First-principles data

HSE06 run on InGaBP3 (space group P3m1), +1% biaxial strain in the (0001) plane finished: lattice constant a = 3.780 Å, lattice constant c = 9.347 Å, density = 4.139 g/cm³, mean distance to the nearest neighbour = 2.211 Å, shortest distance from In to its first shell of neighbours = 2.444 Å, longest distance from In to its first shell of neighbours = 2.514 Å
HSE06 run on Ca₃SeC₃ (space group Cmmm), +0.5% uniaxial strain parallel to [010] finished: lattice constant a = 5.549 Å, lattice constant b = 10.90 Å, lattice constant c = 4.896 Å, density = 2.638 g/cm³, mean distance to the nearest neighbour = 2.000 Å, shortest distance from Se to its first shell of neighbours = 2.775 Å
r2SCAN run on 2H-CuYO₂ finished: lattice constant a = 3.531 Å, lattice constant c = 11.37 Å, density = 4.991 g/cm³, mean distance to the nearest neighbour = 1.933 Å, shortest distance from Y to its first shell of neighbours = 2.282 Å, longest distance from Y to its first shell of neighbours = 2.282 Å [experimental value: a = 3.522, c = 11.42 Å (powder)]
PBEsol run on Ni₂CoPtGe₂ (space group P4mm) finished: lattice constant a = 3.527 Å, lattice constant c = 6.104 Å, density = 11.30 g/cm³, mean distance to the nearest neighbour = 2.344 Å, mean distance from Ni to its 9 nearest neighbours = 2.466 Å, mean distance from Co to its 9 nearest neighbours = 2.637 Å
r2SCAN run on FeGe2 (space group I4/mcm) finished: lattice constant a = 5.928 Å, lattice constant c = 4.909 Å, density = 7.745 g/cm³, mean distance to the nearest neighbour = 2.523 Å, shortest distance from Fe to its first shell of neighbours = 2.454 Å, longest distance from Fe to its first shell of neighbours = 2.557 Å [experimental value: a = 5.899 Å (CuAl2 type), density 7.7 g/cm³ (tetragonal)]
r2SCAN run on PdFe₃N (space group Pm3̄m) finished: lattice constant a = 3.848 Å, density = 8.389 g/cm³, mean distance to the nearest neighbour = 2.084 Å [experimental value: a = 3.866 Å (perovskite-like, M on 1a corner site)]
r2SCAN run on AlInScN₃ (space group P3̄m1) finished: lattice constant a = 3.117 Å, lattice constant c = 15.33 Å, density = 5.893 g/cm³, mean distance to the nearest neighbour = 2.181 Å
r2SCAN run on Si₄C₃Ge (space group Pmm2), +2% isotropic strain within the (001) plane finished: lattice constant a = 3.185 Å, lattice constant b = 6.884 Å, lattice constant c = 4.601 Å, density = 3.638 g/cm³, mean distance to the nearest neighbour = 1.975 Å, shortest distance from Ge to its first shell of neighbours = 2.316 Å
r2SCAN run on InKO₂ (space group P6₃/mmc), +2% isotropic strain within the (112̄0) plane finished: lattice constant a = 3.346 Å, lattice constant c = 12.47 Å, density = 5.189 g/cm³, mean distance to the nearest neighbour = 2.349 Å, shortest distance from K to its first shell of neighbours = 2.744 Å, longest distance from K to its first shell of neighbours = 2.763 Å
HSE06 run on ScAsO₄ (space group I4₁/a) finished: lattice constant a = 4.797 Å, lattice constant c = 10.73 Å, density = 4.947 g/cm³, mean distance to the nearest neighbour = 1.775 Å
HSE06 run on Ag₃SO₄F (space group P4̄3m) finished: lattice constant a = 5.056 Å, density = 5.635 g/cm³, mean distance to the nearest neighbour = 1.942 Å, shortest distance from O to its first shell of neighbours = 1.479 Å, longest distance from O to its first shell of neighbours = 1.479 Å
PBEsol run on LiBaAs (space group P-6m2) finished: lattice constant a = 4.481 Å, lattice constant c = 4.516 Å, density = 4.635 g/cm³, mean distance to the nearest neighbour = 2.869 Å
r2SCAN run on In₂Au₂Sb (space group P3̄m1), -4.5% uniaxial strain parallel to [112̄0] finished: lattice constant a = 4.567 Å, lattice constant c = 6.940 Å, density = 10.33 g/cm³, mean distance to the nearest neighbour = 2.805 Å, shortest distance from Au to its first shell of neighbours = 2.763 Å, longest distance from Au to its first shell of neighbours = 3.008 Å
r2SCAN run on MgZnSe2 (space group P-4m2), at 2 GPa finished: lattice constant a = 4.050 Å, lattice constant c = 5.769 Å, density = 4.346 g/cm³, mean distance to the nearest neighbour = 2.467 Å, shortest distance from Zn to its first shell of neighbours = 2.447 Å, longest distance from Zn to its first shell of neighbours = 2.447 Å
r2SCAN run on SnCuTi₂ (space group P4/mmm) finished: lattice constant a = 3.972 Å, lattice constant c = 4.165 Å, density = 7.026 g/cm³, mean distance to the nearest neighbour = 2.808 Å
r2SCAN run on Al₃GaInP₅ (space group Imm2) finished: lattice constant a = 3.927 Å, lattice constant b = 3.927 Å, lattice constant c = 27.81 Å, density = 3.255 g/cm³, mean distance to the nearest neighbour = 2.390 Å, shortest distance from P to its first shell of neighbours = 2.369 Å
r2SCAN run on SnSrBaGe (space group Amm2) finished: lattice constant a = 4.427 Å, lattice constant b = 5.098 Å, lattice constant c = 12.17 Å, density = 5.032 g/cm³, mean distance to the nearest neighbour = 3.137 Å
r2SCAN run on Ir₄TaMg₃ (space group P4/mmm) finished: lattice constant a = 4.387 Å, lattice constant c = 6.230 Å, density = 14.17 g/cm³, mean distance to the nearest neighbour = 2.685 Å
r2SCAN run on TlGeSbBr₆ (space group P312) finished: lattice constant a = 7.218 Å, lattice constant c = 7.256 Å, density = 4.455 g/cm³, mean distance to the nearest neighbour = 2.874 Å
r²SCAN+D3(BJ) run on BiMgSbF₈ (space group Cm) finished: lattice constant a = 9.527 Å, lattice constant b = 7.078 Å, density = 5.457 g/cm³, mean distance to the nearest neighbour = 2.022 Å, β of the conventional cell = 109.1 °
r2SCAN run on Ru₂LaSiAs (space group I4mm) finished: lattice constant a = 4.222 Å, lattice constant c = 10.21 Å, density = 8.105 g/cm³, mean distance to the nearest neighbour = 2.564 Å, shortest distance from Si to its first shell of neighbours = 2.367 Å, longest distance from Si to its first shell of neighbours = 2.367 Å
r2SCAN run on ordered Sc₀.₅Al₀.₅N (space group R3̄m), +2% isotropic strain within the (0001) plane finished: lattice constant a = 3.093 Å, lattice constant c = 29.50 Å, density = 4.075 g/cm³, mean distance to the nearest neighbour = 2.152 Å, shortest distance from Al to its first shell of neighbours = 2.107 Å, longest distance from Al to its first shell of neighbours = 2.127 Å
r2SCAN run on ordered Hf₀.₇₅Ti₀.₂₅O₂ (space group P4̄3m) finished: lattice constant a = 5.029 Å, density = 9.286 g/cm³, mean distance to the nearest neighbour = 1.992 Å
r²SCAN+D3(BJ) run on NbSiSe (space group P4/nmm) finished: lattice constant a = 3.420 Å, lattice constant c = 9.344 Å, density = 6.077 g/cm³, mean distance to the nearest neighbour = 2.583 Å, mean distance from Si to its 8 nearest neighbours = 2.521 Å